{"formula": "RuCuAl", "sg": "I4mm", "xc": "PET-OMat-S (machine-learned potential)", "elastic constant C44 [GPa]": 95.59, "Poisson's ratio (Hill average)": 0.357, "longitudinal speed of sound in a polycrystal [km/s]": 5.372, "transverse speed of sound in a polycrystal [km/s]": 2.535, "elastic Debye temperature [K]": 359.2}
{"formula": "PbSb2O6-type strontium metaantimonate", "sg": "P-31m", "xc": "PET-OMAD-S (machine-learned potential)", "elastic constant C44 [GPa]": 37.76, "Poisson's ratio (Hill average)": 0.292, "longitudinal speed of sound in a polycrystal [km/s]": 5.307, "transverse speed of sound in a polycrystal [km/s]": 2.877, "elastic Debye temperature [K]": 391.4}
{"formula": "MoZr2C2N", "sg": "P3m1", "xc": "PET-OMAD-S (machine-learned potential)", "elastic constant C44 [GPa]": 177.6, "Poisson's ratio (Hill average)": 0.258, "longitudinal speed of sound in a polycrystal [km/s]": 7.723, "transverse speed of sound in a polycrystal [km/s]": 4.408, "elastic Debye temperature [K]": 645.4}
{"formula": "B2 RuTi", "xc": "GGA-PBEsol", "elastic constant C44 [GPa]": 93.66, "Poisson's ratio (Hill average)": 0.286, "longitudinal speed of sound in a polycrystal [km/s]": 6.672, "transverse speed of sound in a polycrystal [km/s]": 3.651, "elastic Debye temperature [K]": 501.6}
{"formula": "fcc platinum", "xc": "GGA-PBEsol", "elastic constant C44 [GPa]": 78.22, "Poisson's ratio (Hill average)": 0.395, "longitudinal speed of sound in a polycrystal [km/s]": 4.185, "transverse speed of sound in a polycrystal [km/s]": 1.744, "elastic Debye temperature [K]": 238.1, "observed": "C44 = 77 GPa (fcc), Poisson's ratio = 0.3961 (298 K, quasi-isotropic), longitudinal speed of sound = 4075 m/s, or 4.075 km/s (fcc), transverse speed of sound = 1681 m/s (polycrystal, 293 K), Debye temperature = 226 K (from elastic constants, derived from measured sound speeds)"}
{"formula": "NiAg3", "sg": "P-6m2", "xc": "PET-OMat-S (machine-learned potential)", "elastic constant C44 [GPa]": 27.96, "Poisson's ratio (Hill average)": 0.357, "longitudinal speed of sound in a polycrystal [km/s]": 3.893, "transverse speed of sound in a polycrystal [km/s]": 1.835, "elastic Debye temperature [K]": 243.9}
{"formula": "NbRuRhAl", "sg": "P4mm", "xc": "PET-OMat-S (machine-learned potential)", "elastic constant C44 [GPa]": 89.91, "Poisson's ratio (Hill average)": 0.343, "longitudinal speed of sound in a polycrystal [km/s]": 5.781, "transverse speed of sound in a polycrystal [km/s]": 2.829, "elastic Debye temperature [K]": 384.6}
{"formula": "TiWAl6", "sg": "P4/mmm", "xc": "SevenNet-l3i5 (machine-learned potential)", "elastic constant C44 [GPa]": 54.61, "Poisson's ratio (Hill average)": 0.374, "longitudinal speed of sound in a polycrystal [km/s]": 5.765, "transverse speed of sound in a polycrystal [km/s]": 2.587, "elastic Debye temperature [K]": 349.7}
{"formula": "PtCuAl2", "sg": "P3m1", "xc": "PET-MAD-S 1.6 (machine-learned potential)", "elastic constant C44 [GPa]": 54.40, "Poisson's ratio (Hill average)": 0.325, "longitudinal speed of sound in a polycrystal [km/s]": 4.600, "transverse speed of sound in a polycrystal [km/s]": 2.342, "elastic Debye temperature [K]": 320.4}
{"formula": "TiHfCN", "sg": "P4/mmm", "xc": "SevenNet-0 (machine-learned potential)", "elastic constant C44 [GPa]": 107.3, "Poisson's ratio (Hill average)": 0.273, "longitudinal speed of sound in a polycrystal [km/s]": 7.009, "transverse speed of sound in a polycrystal [km/s]": 3.917, "elastic Debye temperature [K]": 582.1, "observed": "TiHfCN (alloy, Fm-3m): Poisson's ratio = 0.21 (sound velocity)"}
{"formula": "TiTaMoAl5", "sg": "P4/mmm", "xc": "PET-OMAD-S (machine-learned potential)", "elastic constant C44 [GPa]": 87.20, "Poisson's ratio (Hill average)": 0.277}
{"formula": "α2-trititanium aluminide", "xc": "GGA-PBEsol", "elastic constant C44 [GPa]": 59.83, "Poisson's ratio (Hill average)": 0.287, "longitudinal speed of sound in a polycrystal [km/s]": 6.785, "transverse speed of sound in a polycrystal [km/s]": 3.708, "elastic Debye temperature [K]": 487.7, "observed": "C44 = 62.4 GPa, Poisson's ratio = 0.31 (polycrystal, 298 K), Debye temperature = 495 K (polycrystal, calorimetric, specific heat)"}
{"formula": "lime (CaO)", "xc": "GGA-PBEsol", "elastic constant C44 [GPa]": 77.24, "Poisson's ratio (Hill average)": 0.219, "longitudinal speed of sound in a polycrystal [km/s]": 8.051, "transverse speed of sound in a polycrystal [km/s]": 4.831, "elastic Debye temperature [K]": 667.4, "observed": "C44 = 80.6 GPa (lime, single crystal, 298 K), Poisson's ratio = 0.212 (rock salt, 298 K, Hill average of single-crystal constants, ultrasonic pulse), longitudinal speed of sound = 7.945 km/s (lime, polycrystal, 298 K, 98% dense, ultrasonic interferometry), transverse speed of sound = 4.812 km/s (lime, polycrystal, 298 K, 98% dense, ultrasonic interferometry), Debye temperature = 673 K (rock salt, single crystal, 298 K, from elastic constants, Hill average from single-crystal constants)"}
{"formula": "CdIrSi3", "sg": "I4mm", "xc": "PET-MAD-S 1.6 (machine-learned potential)", "elastic constant C44 [GPa]": 39.42, "Poisson's ratio (Hill average)": 0.366, "longitudinal speed of sound in a polycrystal [km/s]": 4.645, "transverse speed of sound in a polycrystal [km/s]": 2.137, "elastic Debye temperature [K]": 283.4}
{"formula": "dinickel boride", "sg": "I4/mcm", "xc": "PET-OMAD-S (machine-learned potential)", "elastic constant C44 [GPa]": 89.02, "Poisson's ratio (Hill average)": 0.328, "longitudinal speed of sound in a polycrystal [km/s]": 6.937, "transverse speed of sound in a polycrystal [km/s]": 3.509, "elastic Debye temperature [K]": 574.0}
{"formula": "body-centered cubic elemental lithium", "xc": "GGA-PBEsol", "elastic constant C44 [GPa]": 10.72, "Poisson's ratio (Hill average)": 0.359, "observed": "C44 = 8.8 GPa (298 K, EBSD-coupled nanoindentation), Poisson's ratio = 0.359 (bcc)"}
{"formula": "smithsonite (zinc(II) carbonate)", "case": "at 10 GPa", "xc": "PET-OMAD-S (machine-learned potential)", "elastic constant C44 [GPa]": 58.04, "Poisson's ratio (Hill average)": 0.331, "longitudinal speed of sound in a polycrystal [km/s]": 7.491, "transverse speed of sound in a polycrystal [km/s]": 3.763, "elastic Debye temperature [K]": 610.6}
{"formula": "tantalum monophosphide", "sg": "I4_1md", "case": "at 2 GPa", "xc": "GGA-PBEsol", "elastic constant C44 [GPa]": 119.1, "Poisson's ratio (Hill average)": 0.270, "longitudinal speed of sound in a polycrystal [km/s]": 5.853, "transverse speed of sound in a polycrystal [km/s]": 3.285, "elastic Debye temperature [K]": 438.1}
{"formula": "HfTaNbN3", "sg": "I4mm", "xc": "MACE-MPA-0 (machine-learned potential)", "elastic constant C44 [GPa]": 73.72, "Poisson's ratio (Hill average)": 0.348, "longitudinal speed of sound in a polycrystal [km/s]": 6.308, "transverse speed of sound in a polycrystal [km/s]": 3.049, "elastic Debye temperature [K]": 454.6}
{"formula": "hexagonal-diamond germanium", "case": "started as lonsdaleite", "xc": "GGA-PBEsol", "elastic constant C44 [GPa]": 38.06, "Poisson's ratio (Hill average)": 0.217, "Vickers hardness (empirical estimate) [GPa]": 6.995, "longitudinal speed of sound in a polycrystal [km/s]": 4.919, "transverse speed of sound in a polycrystal [km/s]": 2.957, "elastic Debye temperature [K]": 343.6, "observed": "Ge (Fd-3m): Poisson's ratio = 0.28, microindentation hardness = 7.644 GPa, longitudinal speed of sound = 5400 m/s (low frequency), transverse speed of sound = 3.26 km/s; Ge (diamond, Fd-3m): Debye temperature = 370 K (0 K)"}
{"formula": "CuNiAl3", "sg": "P3m1", "xc": "EAM (force field)", "elastic constant C44 [GPa]": 18.28, "Poisson's ratio (Hill average)": 0.441, "longitudinal speed of sound in a polycrystal [km/s]": 4.895, "transverse speed of sound in a polycrystal [km/s]": 1.589, "elastic Debye temperature [K]": 214.4}
{"formula": "rock-salt magnesium monosulfide", "sg": "Fm-3m", "xc": "GGA-PBE", "elastic constant C44 [GPa]": 54.03, "Poisson's ratio (Hill average)": 0.216, "longitudinal speed of sound in a polycrystal [km/s]": 7.402, "transverse speed of sound in a polycrystal [km/s]": 4.455, "elastic Debye temperature [K]": 561.2}
{"formula": "W5Nb3", "sg": "R32", "xc": "PET-OMat-S (machine-learned potential)", "elastic constant C44 [GPa]": 100.3, "Poisson's ratio (Hill average)": 0.362, "longitudinal speed of sound in a polycrystal [km/s]": 4.752, "transverse speed of sound in a polycrystal [km/s]": 2.210, "elastic Debye temperature [K]": 286.7}
{"formula": "AlRhCu6", "sg": "P-6m2", "xc": "MACE-MPA-0 (machine-learned potential)", "elastic constant C44 [GPa]": 40.65, "Poisson's ratio (Hill average)": 0.363, "longitudinal speed of sound in a polycrystal [km/s]": 4.880, "transverse speed of sound in a polycrystal [km/s]": 2.266, "elastic Debye temperature [K]": 326.8}